DFT results

Task: estimate the PET-OMat-S (machine-learned potential) result for monoclinic Mo<sub>2</sub>WTaC<sub>4</sub> (#10).
Answer: average volume per atom 10.6 Å³/atom

Q: What does HSE12s+SOC give for Co2AlGe2 (P-3m1)?
A: The average volume per atom is 12.8 Å³/atom.

Measurements on Mn (I-43m) at ambient pressure find a volume of 12.21 Å³/atom (298 K, diffraction).
Task: estimate the LDA result for rhombohedral Mn (elemental manganese) (#166) (under an applied pressure of 15 GPa).
Answer: average volume per atom 9.7 Å³/atom

Task: estimate the PET-OMAD-S (machine-learned potential) result for In2GaAlO6 (indium gallium aluminum oxide) (P-6m2) (+0.8% (0001) biaxial strain).
Answer: average volume per atom 11.4 Å³/atom

Task: estimate the vdW-DF3-opt1 result for Au2In (Cmcm).
Answer: average volume per atom 19.6 Å³/atom

Q: What does WC give for cubic Cu<sub>4</sub>RuTi (#216)?
A: The average volume per atom is 12.5 Å³/atom.

Experimentally, Y2C (R-3m) has a volume of 22.71 Å³/atom (diffraction).
Task: estimate the HSE06 result for yttrium hypocarbide electride (#166).
Answer: average volume per atom 23.1 Å³/atom

Q: What does BEEF-vdW give for monoclinic Pb<sub>4</sub>At<sub>5</sub>I<sub>3</sub> (#8)?
A: The average volume per atom is 50.1 Å³/atom.